Calculated properties

With DFT-r2SCAN, we obtain for monoclinic Ge4Pt3RuZr4 (Pm) an enthalpy of formation of -1.00 eV/atom.
With DFT-r2SCAN, we obtain for Na substituting for Ca in CaIn2Ge2 (P-3m1) (1 in 6) (remark: doubtful: the k-mesh, or the interpolation on it, may be too coarse) a DOS near E_F (about ±0.4 eV) of 0.148 states/eV per atom.
With DFT-PBEsol, we obtain for Se_O (site 3 of 3) in monoclinic O5PW (C2/c) (substituted fraction x = 1/20) an energy of substitution of 3.91 eV.
Calculations on Cl_Se (next to 2 Ga and 2 In) in rhombohedral Ga3In3Se8 (R-3m) (substituted fraction x = 1/16) with PET-OMAD-S (machine-learned potential) yield an energy of substitution of -0.26 eV.
Calculations on N_S (next to 1 Hf and 2 V) in a sheet of Hf2S4Te2V (substituted fraction x = 1/12) with DFT-r2SCAN yield a DOS near E_F (about ±0.4 eV) of 0.263 states/eV per atom, a spin polarisation near the Fermi level of 60.21 %, a total spin moment m_s of the cell of 4.242 μ_B and a largest atomic spin magnetic moment of 1.575 μ_B.
Calculations on neutral V_O in tetragonal HfMg2O4 (I41/amd) (relative to the pure elements, supercell of 28 atoms) with DFT-r2SCAN (remark: doubtful: two programs disagree under PBEsol) yield a formation enthalpy of 7.19 eV.
Calculations on the (001) surface plane of orthorhombic ScGe (scandium monogermanide) (Pnma) (5.4 Å thick) with DFT-PBEsol yield a surface energy γ of 1.72 J/m².
Calculations on tetragonal Br5ClCs2Ta (I4mm) with optB86b-vdW yield a DOS near E_F (about ±0.4 eV) of 0.795 states/eV per atom.
With r2SCAN+SOC, we obtain for neutral V_Au (next to 1 Au and 2 Ga) in orthorhombic Au3GaSr2 (Pmm2) (relative to the pure elements, supercell of 24 atoms) (remark: doubtful: it includes the strain energy of another functional's geometry) a formation enthalpy of 1.51 eV.
Calculations on monoclinic Fe5Ni5Pt2 (C2/m) with PBEsol+DMFT yield a maximum dynamically screened moment of a d shell in the paramagnetic state of 2.323 μ_B and a largest instantaneous d-shell moment m_inst of 2.643 μ_B.
Calculations on the (110) surface plane of cubic AgBiSr2 (Fm-3m) (14.0 Å thick) with DFT-HSE06 yield a work function Φ of 2.96 eV.
Calculations on neutral V_Sb (site 2 of 6) in triclinic As2Ga7InSb6 (P1) (calculated in a cell of 32 atoms) with DFT-PBEsol yield an average outward displacement of the defect's nearest neighbors of -0.575 Å and a largest atomic shift in the host crystal of 1.057 Å.
Calculations on As substituting for N (site 4 of 4) in Ga3AlN4 (R3m) (1 in 16) with ωB97X yield a calculated largest gap near E_F of 6.963 eV and a calculated HOMO-LUMO energy gap ΔE_HL of 6.963 eV. In the lab, Ga3AlN4 (alloy, P63mc) shows a band gap of 3.95 eV (film, 106 nm, 300 K, spectroscopic ellipsometry).
With HSE12s, we obtain for Er substituting for Sc in thortveitite (Sc2Si2O7) (C2/m) (1 in 8) (remark: doubtful) a calculated largest gap near E_F of 6.998 eV.
Calculations on Fe_V in orthorhombic IrMnNiV (Pmmm) (substituted fraction x = 1/8) with DFT-PBEsol (remark: doubtful) yield a DOS near E_F (about ±0.4 eV) of 0.895 states/eV per atom, a spin polarisation near the Fermi level of 6.22 %, a total spin moment m_s of the cell of 13.96 μ_B and a largest atomic spin magnetic moment of 2.335 μ_B.
With BEEF-vdW, we obtain for Pb substituting for Ga in BaZn3Ga4 (P4/mmm) (1 in 16) (remark: doubtful: it includes the strain energy of another functional's geometry) an energy of substitution of 0.41 eV.
Calculations on Bi_Se in rhombohedral AsLaSeSr (R3m) (substituted fraction x = 1/7) with DFT-HSE06 yield a calculated HOMO-LUMO energy gap ΔE_HL of 0.000 eV and a largest atomic spin magnetic moment of 0.267 μ_B.
Calculations on Be_Ga in rocksalt gallium nitride (Fm-3m) (substituted fraction x = 1/27) with r2SCAN+SOC yield an energy of substitution of 0.45 eV.
With DFT-HSE06, we obtain for TiAuAl2 (P4/mmm) a DOS near E_F (about ±0.4 eV) of 0.361 states/eV per atom.
Calculations on the (11-20) surface plane of rhombohedral In4P3Sb (R3m) (6.4 Å thick) with DFT (LDA) yield an electron affinity (EA) of 4.73 eV.
With r2SCAN+rVV10, we obtain for a neutral F interstitial in CoPbO6At (P312) (27-atom cell) a total spin moment m_s of the cell of 1 μ_B and a largest atomic spin magnetic moment of 0.241 μ_B.
Calculations on delafossite CoO2Pd (R-3m) with vdW-DF2 yield a DOS near E_F (about ±0.4 eV) of 0.349 states/eV per atom.
Calculations on Pb4Sn4S4Te3Se (Cm) with PET-OMat-S (machine-learned potential) (remark: doubtful: the cell and its end members may not have kept one structure) yield an enthalpy of mixing ΔH_mix from the R-3m end members PbSnSSe and PbSnSTe of 1.740 meV/atom.
With PBEsol+DMFT, we obtain for Cu_Ti in karrooite (magnesium dititanate) (12.5% Cu-doped) a maximum dynamically screened moment of a d shell in the paramagnetic state of 0.459 μ_B and a largest instantaneous d-shell moment m_inst of 0.996 μ_B.
Calculations on cubic AlCrMnMo (F-43m) with mBEEF (remark: doubtful) yield a calculated band-gap energy of 0.00 eV.
Calculations on tetragonal NNiSiY (P4/nmm) with DFT (LDA) yield a calculated band-gap energy of 0.00 eV.
With DFT-r2SCAN, we obtain for neutral Sn_Ge (site 1 of 12) in rhombohedral Ge12SiSn (R3m) (relative to the pure elements, supercell of 42 atoms) a formation enthalpy of 0.58 eV.
With DFT-HSE06, we obtain for the (11-20) surface of KMgSbCl6 (P312) (6.7 Å film) a calculated band-gap energy of 4.84 eV.
With HSE06+D3, we obtain for a sheet of VOF3 (Cmc21) (2 layers) a nearest-neighbor distance averaged over all atoms of 1.672 Å, a z_max − z_min of the atomic positions of 7.508 Å and an average interlayer spacing of 4.270 Å.
Calculations on a neutral Cs interstitial in Cs2TaOCl5 (I4mm) (36-atom cell, from the pure elements) with r2SCAN+D3(BJ) (remark: doubtful: it includes the strain energy of another functional's geometry) yield a formation enthalpy of -1.20 eV.
Calculations on tetragonal NbTi2Zn3 (P4/mmm) with PBEsol+DMFT yield a maximum dynamically screened moment of a d shell in the paramagnetic state of 0.460 μ_B, a largest instantaneous d-shell moment m_inst of 1.762 μ_B and a QP mass enhancement of 1.442.
Calculations on monoclinic NiPt7Si8 (Pm) with vdW-DF-C09 yield a DOS near E_F (about ±0.4 eV) of 0.263 states/eV per atom.